- AlAuTe2 in P4_2/m, tetragonal: r2SCAN+rVV10 volume 33.2 Å³/atom
- Ba8Sb4OF2 in I4/mmm, tetragonal: r2SCAN+rVV10 volume 34.0 Å³/atom
- InPdRuSc in F-43m, cubic: r²SCAN volume 16.7 Å³/atom
- K2CoCl4 in P21/c: r2SCAN+U+rVV10 volume 27.3 Å³/atom; vs measured: volume = 28.35 Å³/atom (diffraction)
- Ag2Ba2F7 in C2/m, monoclinic: r²SCAN volume 17.1 Å³/atom
- Mg2CeSi2 in P4/mmm, tetragonal: r²SCAN volume 20.9 Å³/atom; vs measured: volume = 20.83 Å³/atom (diffraction)
- Ca5Rh2Zn5 in C2/m: r²SCAN volume 23.3 Å³/atom
- Ni4ZrHf2Ge4 in Immm, orthorhombic: r²SCAN volume 14.8 Å³/atom
- anti-Th3P4-type Bi3Pr4: r2SCAN+rVV10 volume 32.8 Å³/atom
- C14H26N2O12Zn in P-1, triclinic: r2SCAN+rVV10 volume 8.6 Å³/atom
- CsNaPbO3 in Cmcm: r²SCAN volume 18.4 Å³/atom
- PtCoFe in I4mm, tetragonal: r²SCAN volume 12.9 Å³/atom
- Ag2Mg3Sc3 in Pmmm, orthorhombic: r²SCAN volume 20.8 Å³/atom
- Zn4ZrLa3 in P4/mmm, tetragonal: r²SCAN volume 24.1 Å³/atom
- Ga12CuY4 in Im-3m, cubic: r²SCAN volume 18.5 Å³/atom
- CuEu2KS6 in Fddd, orthorhombic: r²SCAN volume 24.1 Å³/atom
- IrCdBr6 in C2/m, monoclinic: r2SCAN+rVV10 volume 32.4 Å³/atom
- Al4Zn3Ba2Ge in P-4m2, tetragonal: r²SCAN volume 22.4 Å³/atom
- SnP2N4 in Cmm2, orthorhombic: r²SCAN volume 13.7 Å³/atom
- Sn4CuIr3Ca2 in P-4m2, tetragonal: r²SCAN volume 21.5 Å³/atom
- V3Bi2Sr3O14 in P-1, triclinic: r²SCAN volume 14.6 Å³/atom
- IrZn2MgO6 in R3, rhombohedral: r²SCAN volume 10.5 Å³/atom
- MnW3P6O24 in R3, rhombohedral: r2SCAN+U volume 13.8 Å³/atom
- Bi2PrRb3Se6 in C2/m, monoclinic: r2SCAN+rVV10 volume 32.0 Å³/atom
- SrPd2Au4 in I4/mmm: r²SCAN volume 19.2 Å³/atom
- HoMnB4 in Pbam: r²SCAN volume 9.6 Å³/atom
- ZnPd4MgSc2 in R-3m, rhombohedral: r²SCAN volume 16.3 Å³/atom
- Au2HfIn in P4/mmm: r²SCAN volume 19.6 Å³/atom; vs measured: Au2HfIn (Fm-3m): volume = 17.28 Å³/atom (diffraction)
- MgCaSi2 in Pnma, orthorhombic: r²SCAN volume 21.2 Å³/atom
- Rh2ZrHfSb2 in R3m, rhombohedral: r²SCAN volume 20.6 Å³/atom
- TiVP3O12 in R3c, rhombohedral: r²SCAN volume 13.1 Å³/atom
- SnIn3Pt4Ba2 in P-4m2, tetragonal: r²SCAN volume 24.5 Å³/atom